With DFT (PBE), we obtain for titanium orthosilicate (space group Cmmm) a transverse speed of sound in a polycrystal of 5.910 km/s and an elastic Debye temperature of 926.3 K. Calculations on LaGeSn (space group I-4m2) with DFT (PBE) yield a density of states within about 0.2 eV of the Fermi level of 0.442 states/eV per atom. With rigid-ion Morse (force field), we obtain for MgZnSnO4 (space group Imma) (+1.6% biaxial strain in the (001) plane) an energy relative to the unstrained cell of 1.191 meV/atom and a mean in-plane stress, positive in tension of 0.823 GPa. With HSE06@PBE, we obtain for BaCa<sub>2</sub>F<sub>6</sub> (space group P-3m1) (biaxially strained by -0.8% in the (0001) plane) a calculated band gap of 8.9 eV. Calculations on Ni<sub>2</sub>AgCu (space group Fm-3m) with DFT (PBEsol) yield a volume of 12 Å³/atom. Calculations on CrSi2 (space group P6422) (at 3 GPa) with PET-OMat-S+D3(BJ) (machine-learned potential) yield a lowest optical phonon at the zone centre (negative if imaginary) of 218.8 cm⁻¹. Calculations on Cr<sub>2</sub>Mn<sub>2</sub>O<sub>7</sub> (space group Fdd2) with DFT (r2SCAN) yield a largest spin moment on one atom of 4.000 μB. With DFT-LDA, we obtain for CsYNi<sub>4</sub>As<sub>4</sub> (space group C2/m) a density of states within about 0.2 eV of the Fermi level of 0.604 states/eV per atom. Calculations on a sheet of Hf2Se3S (+1.6% uniaxial strain along a shortest lattice vector) with DFT (PBE) yield a hole mass (harmonic mean over directions) of 0.204 m_e, an energy relative to the unstrained cell of 2.111 meV/atom and a uniaxial stress, positive in tension of 1.073 N/m. Calculations on Sn3Si2C3 (space group Pm) with PBE+SOC yield a calculated band gap of 0.0 eV. Calculations on In<sub>7</sub>P (space group P-6m2) with DFT (PBEsol) (remark: doubtful) yield a density of states within about 0.2 eV of the Fermi level of 0.501 states/eV per atom. With DFT-LDA, we obtain for manganese dibromide (space group R-3m) (remark: not the ground state) a calculated band gap of 0.8 eV. Measurements on MnBr2 (P-3m1) find a band gap of 5.1 eV (film, 2 layers, 1.7 K, scanning tunnelling spectroscopy).